PET-MAD-S 1.6+D3(BJ) (machine-learned potential) gives Hf3TiS8 (space group P2/m) (remark: without LO-TO splitting) a highest zone-center phonon of 338 cm-1.

PET-OMAD-S (machine-learned potential) predicts that ScAlSb2 (space group R3m, No. 160) (remark: without LO-TO splitting) has a highest zone-center phonon of 298 cm-1.

MACE-MPA-0 (machine-learned potential) predicts that ordered Mg0.5Zn0.5Se (space group R-3m, No. 166) (remark: without LO-TO splitting) has a highest zone-center phonon of 247 cm-1.

WC predicts that KNa2Cl3 (space group Immm, No. 71) (remark: without LO-TO splitting) has a highest zone-center phonon of 211 cm-1.

MACE-MPA-0 (machine-learned potential) predicts that zinc silicon nitride (space group R3m, No. 160) (remark: without LO-TO splitting) has a highest zone-center phonon of 967 cm-1.

rVV10 gives ordered W0.5Mo0.5O3 (space group Pm, No. 6) (remark: without LO-TO splitting) a highest zone-center phonon of 1001 cm-1.

MACE-MPA-0+D3(BJ) (machine-learned potential) gives In4GaAs5 (space group R3m) (remark: without LO-TO splitting) a highest zone-center phonon of 246 cm-1. In the lab, In0.8Ga0.2As (alloy, F-43m) shows a highest zone-centre phonon of 250 cm⁻¹ (far-infrared reflectivity).

MACE-MPA-0 (machine-learned potential) predicts that YCuCoP2 (space group I-4m2, No. 119) (remark: without LO-TO splitting) has a highest zone-center phonon of 287 cm-1.

SevenNet-0 (machine-learned potential) predicts that ordered Mg0.5Hg0.5Se0.5Te0.5 (space group R3m, No. 160) (remark: without LO-TO splitting) has a highest zone-center phonon of 251 cm-1.

MACE-MPA-0 (machine-learned potential) predicts that SrZrO2 (space group R3m, No. 160) (remark: without LO-TO splitting) has a highest zone-center phonon of 475 cm-1.

r2SCAN meta-GGA gives hafnium germanate (space group Cmmm, No. 65) (remark: without LO-TO splitting) a highest zone-center phonon of 820 cm-1.

MACE-MPA-0 (machine-learned potential) predicts that TiTaNbC3 (space group Imm2, No. 44) (remark: without LO-TO splitting) has a highest zone-center phonon of 660 cm-1.